When Co2 S1 Se2 (No. 166) is calculated with DFT-HSE06, the computed band gap Eg is 0.00 eV. When CrCo2Ir2ZnGa2 (P4mm) is calculated with DFT-r2SCAN, the electronic density of states near the Fermi level (within about 0.2 eV) is 0.409 states/eV per atom, the electron spin polarization in an energy window around EF is 22.88 % and the maximum local spin moment is 2.200 μB. We ran DFT-PBEsol on the Ta-Mo-Co compound TaMoCo (No. 107) and found that its density is 12.78 g/cm³, its mean NN distance is 2.633 Å, its a-axis length is 3.146 Å, its lattice constant c is 8.813 Å and its mean bond length between the Ta site and its 11 nearest neighbours is 2.769 Å. We ran DFT-PBEsol on Al4 As3 Bi3 In2 (No. 156) and found that its K0 is 51 GPa. When P1 Se1 Si1 Te1 Y4 (No. 10) is calculated with DFT-PBEsol, the electronic density of states near the Fermi level (within about 0.4 eV) is 0.277 states/eV per atom. We ran DFT-PBEsol on Cd3 Pb1 S3 Se1 (No. 38) and found that its E_f is -0.50 eV atom⁻¹. We ran DFT-r2SCAN on Ba2TaNbO7 (Amm2) and found that its V/N is 14.8 A^3/atom. We ran PBEsol+DMFT on Nb2RuIrO8 (niobium ruthenium iridium oxide) (No. 44) ((001) in-plane biaxial strain of +0.5%) and found that its largest screened d-shell local moment in the paramagnetic phase is 0.802 μB and its instantaneous d-shell moment (maximum over sites) is 1.424 μB. When Sc2Ru3Co (R-3m) (+2% uniaxial strain along [0001], other dimensions held) is calculated with DFT-HSE06, the electronic density of states near the Fermi level (within about 0.2 eV) is 0.424 states/eV per atom, the electron spin polarization in an energy window around EF is -22.09 % and the maximum local spin moment is 1.884 μB. When NaAu3ZrTe4 (sodium gold zirconium telluride) (No. 111) ((100) in-plane biaxial strain of -1.2%) is calculated with DFT-r2SCAN, the average electron effective mass is 0.50 m₀. When PuSb (plutonium antimonide) (No. 225) is calculated with DFT-r2SCAN, the V/N is 31.6 A^3/atom. Experimentally, it has a volume of 30.15 Å³/atom (diffraction). We ran rVV10 on HfSnPt3Se10 (hafnium tin platinum selenide) (No. 156) and found that its V/N is 23.7 A^3/atom. We ran DFT-r2SCAN on Al2 As3 Ga4 P3 (No. 156) (remark: doubtful) and found that its average electron effective mass is 0.36 m₀. When alpha-Zn3P2 (+2.4% strain along [001], no Poisson relaxation) is calculated with DFT-PBEsol (remark: doubtful: the gap is so narrow that the bands may be inverted), the directionally averaged hole effective mass (harmonic mean) is 0.193 m₀. We ran PET-OMat-S (machine-learned potential) on Hf3Zr3PtSb2 (hafnium zirconium platinum antimonide) (No. 189) ((0001) in-plane biaxial strain of +2%) and found that its V/N is 22.1 A^3/atom. We ran DFT-r2SCAN on the Ba-Mg-Pb-Sn compound Ba2Mg4PbSn3 (No. 115) and found that its density is 5.257 g/cm³, its mean NN distance is 3.057 Å, its a-axis length is 4.925 Å, its lattice constant c is 12.18 Å and its mean bond length between the Pb site and its 4 nearest neighbours is 2.965 Å. We ran DFT-r2SCAN on C4 Si1 Ta2 V1 (No. 160) (lattice parameters set to ZrTa2SiC4 values) and found that its mean NN distance is 2.158 Å and its mean bond length between the V site and its 6 nearest neighbours is 2.240 Å. When CdHgZn2S4 (Pm) is calculated with DFT-PBEsol, the Debye temperature ΘD from the average sound velocity is 251.4 K. We ran AM05 on the Hf-Cu-Al compound Hf4CuAl (No. 123) (lattice parameters set to Ti4CuAl values) and found that its electronic density of states near the Fermi level (within about 0.2 eV) is 0.681 states/eV per atom. When Lu2ZnGe2 (lutetium zinc germanide) (No. 71) is calculated with DFT-HSE06, the electronic density of states near the Fermi level (within about 0.2 eV) is 0.506 states/eV per atom, the GH is 50.83 GPa, the polycrystalline Young's modulus (Hill) is 126.7 GPa, the Poisson's ratio (Voigt–Reuss–Hill average) is 0.246, the speed of sound (longitudinal, polycrystalline) is 4.053 km s⁻¹ and the polycrystalline transverse sound velocity is 2.351 km s⁻¹. We ran DFT (LDA) on AuCu3-type YTl3 (No. 221) and found that its avg. Fermi velocity vF is 7.364 10⁵ m/s. When the Mg-Ga compound Mg2Ga (No. 189) is calculated with DFT-r2SCAN, the E_f is -0.15 eV atom⁻¹. In the lab, Mg2Ga (P-62c) shows a formation enthalpy of -35.1 kJ/mol (referred to solid Mg and solid Ga). We ran r2SCAN+SOC on the Mg-Pd-Ga compound Mg3Pd4Ga2 (No. 164) ((0001) in-plane biaxial strain of -2.4%) and found that its computed band gap Eg is 0.00 eV. When Sr2RuZnO6 (strontium ruthenium zinc oxide) (No. 87) is calculated with HISS, the V/N is 12.0 A^3/atom. When C18H4Cl4As4S4 (P-1) (+1.5% uniaxial strain along [001]) is calculated with HSE12s+SOC, the computed band gap Eg is 1.40 eV. We ran DFT-HSE06 on Al1 As1 S2 (No. 13) (remark: doubtful: it includes the strain energy of another functional's geometry) and found that its E_f is -0.54 eV atom⁻¹. When SrCuMnGe2 (strontium copper manganese germanide) (No. 119) is calculated with PBEsol+SOC, the net magnetic moment μ is 0.67 μ_B/atom. We ran DFT-r2SCAN on YScTe4 (C2) and found that its electronic density of states near the Fermi level (within about 0.4 eV) is 0.349 states/eV per atom and its energy relative to the ordered C2/c structure is 0.642 meV/atom. We ran MACE-MPA-0 (machine-learned potential) on the Sr-Hg-La compound Sr4Hg5La (No. 123) and found that its E_f is -0.53 eV atom⁻¹. We ran DFT-r2SCAN on Mg6 Se1 Te5 (No. 12) (-2.4% uniaxial deformation along [010]) and found that its average electron effective mass is 0.24 m₀. When CrPd3 (I4/mmm) (at 7.5 GPa) is calculated with DFT-r2SCAN, the electronic density of states near the Fermi level (within about 0.2 eV) is 1.173 states/eV per atom, the electron spin polarization in an energy window around EF is 67.68 % and the maximum local spin moment is 3.437 μB. We ran MACE-MPA-0 (machine-learned potential) on Sr3Li2Zn2Sb4 (strontium lithium zinc antimonide) (No. 164) and found that its elastic constant C44 is 21.64 GPa, its Poisson's ratio (Voigt–Reuss–Hill average) is 0.252, its speed of sound (longitudinal, polycrystalline) is 3.822 km s⁻¹, its polycrystalline transverse sound velocity is 2.202 km s⁻¹ and its Debye temperature ΘD from the average sound velocity is 239.8 K.